{"compound": "Sc2HfAg", "space_group": "P4/mmm", "method": "r²SCAN", "e-ph resistivity at 300 K (I ∥ ab) [uOhm cm]": 34.37, "phonon resistivity ρ_ph parallel to c at T = 300 K [uOhm cm]": 62.73, "electron-phonon coupling strength λ": 0.537, "mean free path l_e of conduction electrons at 300 K [nm]": 3.673}
{"compound": "Li3RhO4", "space_group": "Cmmm", "system": "+2% biaxial strain in the (010) plane, other dimensions held", "method": "TASK", "calculated band gap [eV]": 0.95}
{"compound": "ordered CrSn1.5Ge0.5", "space_group": "Amm2", "method": "optB88-vdW", "mean atomic volume [Å³ per atom]": 18.1}
{"compound": "NbRuRhCu", "space_group": "Pmmm", "method": "r²SCAN", "remark": "without LO-TO splitting", "ω_max(Γ) [cm-1]": 231}
{"compound": "Li6PO5F", "space_group": "F-43m", "method": "HSE", "calculated smallest valence-to-conduction band gap at the same k-point [eV]": 7.187}
{"compound": "CaZn2WO6", "space_group": "R3", "method": "GGA-PBEsol", "formation energy from the elements [eV atom⁻¹]": -2.11}
{"compound": "Cd3HgSb4P4", "space_group": "R3m", "method": "r²SCAN", "Γ-point frequency of the computational cell's topmost phonon branch [cm-1]": 255.2}
{"compound": "LaY4LiS8", "space_group": "I-4", "method": "GGA-PBEsol", "remark": "doubtful: the cell and its end members may not have kept one structure", "ΔH_mix relative to La5LiS8 (I-4) and Y5LiS8 (I-4) [meV/atom]": 10.20}
{"compound": "Nb2Ru3Sn2", "space_group": "R3m", "method": "r²SCAN", "remark": "doubtful: the gap is so narrow that the bands may be inverted", "hole eff. mass (directional harmonic avg.) [mₑ]": 0.969}
{"compound": "Rb2CrH5", "space_group": "P4/mmm", "method": "LDA", "remark": "not the ground state", "maximum local spin moment [μB]": 2.695}
{"compound": "Ti3Zn2Ga", "space_group": "P4/mmm", "method": "GGA-PBEsol", "mean atomic volume [Å³ per atom]": 14.9}
{"compound": "CrRu3", "space_group": "Pm-3m", "method": "HSE", "remark": "doubtful: it includes the strain energy of another functional's geometry", "formation energy from the elements [eV atom⁻¹]": 0.42}
{"compound": "Nb9Fe2Ru", "space_group": "C2/m", "method": "optB88-vdW", "DOS near E_F (about ±0.4 eV) [states/eV per atom]": 0.838}
{"compound": "ordered Ba0.125Sr0.875Sn2", "space_group": "Pm", "method": "PET-OMat-S (machine-learned potential)", "bulk modulus [GPa]": 23}
{"compound": "BiInO2S", "space_group": "P4mm", "method": "LDA", "ε_∞ (isotropic average)": 7.108, "static refractive index n(0) averaged over directions": 2.666, "optical anisotropy Δn (n_e − n_o)": -0.254, "frequency of the lowest Γ-point optical mode (negative values denote imaginary frequencies) [cm-1]": 81.10}
{"compound": "ordered Ba0.25Sr0.5Ca0.25Se", "space_group": "Cmmm", "system": "biaxially strained by +1.5% in the (010) plane, cell otherwise fixed", "method": "r²SCAN", "low-frequency dielectric constant": 11.9}
{"compound": "CsRbGeF4Br2", "space_group": "I-4m2", "method": "r²SCAN", "Γ-point frequency of the computational cell's topmost phonon branch [cm-1]": 582.5, "ΔH_mix relative to Rb2GeF4Br2 (I4/mmm) and Cs2GeF4Br2 (I4/mmm) [meV/atom]": 5.601}
{"compound": "CaAlIn", "space_group": "I4/mmm", "method": "GGA-PBEsol", "bulk modulus [GPa]": 45}
{"compound": "Ta3Mg", "space_group": "P4/mmm", "method": "GGA-PBEsol", "remark": "without LO-TO splitting", "ω_max(Γ) [cm-1]": 284}
{"compound": "ordered Hf0.5Zr0.5Pd", "space_group": "Pmmm", "system": "using the HfZrAu2 cell parameters", "method": "r²SCAN", "DOS near E_F (about ±0.2 eV) [states/eV per atom]": 1.005, "average electron speed at the Fermi level [10⁵ m/s]": 4.403, "product of resistivity and electron mean free path, averaged over directions [10⁻¹⁶ Ω m²]": 7.614}
{"compound": "FeCoAl2", "space_group": "Fm-3m", "method": "PBEsol+DMFT", "largest long-lived d-shell local moment in the paramagnetic state [μB]": 0.346, "largest instantaneous d-electron local moment [μB]": 1.634, "quasiparticle mass enhancement 1/Z": 1.440}
{"compound": "Ni2GeO4", "space_group": "Fd-3m", "system": "at 4 GPa", "method": "MS-B86bl", "net magnetic moment μ [μB/atom]": 0.57}
{"compound": "trichromium silicide (Cr3Si)", "space_group": "Fm-3m", "system": "+0.8% [001] uniaxial strain", "method": "GGA-PBEsol", "mean atomic volume [Å³ per atom]": 11.3, "lab value": "unstrained Cr3Si (Pm-3n): volume 11.81 Å³/atom (diffraction)"}
{"compound": "La2RuSe", "space_group": "R-3m", "method": "MACE-MPA-0 (machine-learned potential)", "remark": "without LO-TO splitting", "ω_max(Γ) [cm-1]": 133}
{"compound": "ordered Cd0.2Zn0.8Se0.2Te0.8", "space_group": "R3m", "method": "HISS", "elastic stiffness constant C13 [GPa]": 30.54, "elastic stiffness constant C33 [GPa]": 99.65, "elastic stiffness constant C44 [GPa]": 20.94, "isotropic Poisson ratio (VRH)": 0.298, "isotropic aggregate V_P [km s⁻¹]": 3.857, "speed of sound (shear waves, polycrystal) [km s⁻¹]": 2.070}
{"compound": "SrCaPt2Cd", "space_group": "Imm2", "method": "HSE", "formation energy from the elements [eV atom⁻¹]": -0.83}
{"compound": "Ba3Y", "space_group": "Cmmm", "method": "HSE", "mean atomic volume [Å³ per atom]": 54.1}
{"compound": "ordered In0.125Ga0.875Se0.75S0.25", "space_group": "P3m1", "system": "pressurized to 0.5 GPa", "method": "r²SCAN+D3(BJ)", "remark": "without LO-TO splitting", "ω_max(Γ) [cm-1]": 332}
{"compound": "D019 Fe3Ga", "space_group": "P6_3/mmc", "system": "+1.6% [0001] uniaxial strain", "method": "GGA-PBEsol", "average Poisson strain [%]": -0.304}
{"compound": "orthorhombic zinc silicon nitride", "system": "[001]–[100] shear strain: +1.8%", "method": "GGA-PBEsol", "energy relative to the unstrained structure [meV/atom]": 0.984, "shear stress σ_s [GPa]": 1.708}
{"compound": "ordered Cs0.25Rb0.25K0.5CdAs", "space_group": "C2/m", "method": "GGA-PBEsol", "bulk modulus [GPa]": 28}
{"compound": "Hf3Zn2Ga", "space_group": "P4/mmm", "method": "GGA-PBEsol", "bulk modulus [GPa]": 121}